First-principles data

formula & space group & case & theory & remark & result & experiment \\
\hline
KInO2 & P63/mmc & - & DFT-HSE06 & doubtful & hole mass (harmonic mean over directions) 1.637 m_e & - \\
CdHg3Zn2Te6 & P3m1 & - & Stillinger-Weber (force field) & - & bulk modulus 47 GPa & - \\
cotunnite HfO2 & Pnma & (001) biaxial strain, ε = +1.2% & DFT (LDA) & - & theoretical smallest direct gap 3.232 eV & unstrained HfO2 (monoclinic, P21/c): smallest direct gap 5.61 eV (powder, 300 K, diffuse reflectance) \\
tetragonal B1 Mg1 Pd1 Rh2 & P4/mmm & - & DFT-PBEsol & - & resistivity at 300 K 40.2 μΩ cm & - \\
La2AuZnSi2 & P-6m2 & - & DFT-HSE06 & - & volume 23.1 Å³/atom & - \\
HfZr2ScGa4Sb4 & Imm2 & - & DFT-r2SCAN & - & theoretical band gap 0.00 eV & - \\
monoclinic Au1 Ba1 O2 & C2/m & - & DFT-r2SCAN & - & static dielectric constant 15.5 & - \\
KAgBiCl6 & C2 & - & DFT-r2SCAN & - & lattice constant a 7.201 Å; lattice constant b 11.68 Å; lattice constant c 6.734 Å; density 3.342 g/cm³; mean distance to the nearest neighbour 2.597 Å; β of the conventional cell 93.99 ° & - \\
rhombohedral Nb2 W5 & R-3m & - & DFT-HSE06 & - & volume 16.3 Å³/atom & - \\
monoclinic Cu2 Ge3 O8 & C2/m & - & DFT-PBEsol & not the ground state; doubtful: two programs disagree under PBEsol & magnetic moment 0.15 μB/atom & - \\
L12 PtNi3 & Pm-3m & +1% biaxial strain in the (001) plane & DFT-r2SCAN & without LO-TO splitting & highest zone-center phonon 251 cm-1 & - \\
rhombohedral Ca1 Cr1 La2 O6 & R-3 & - & r2SCAN+rVV10 & - & magnetic moment 0.20 μB/atom & - \\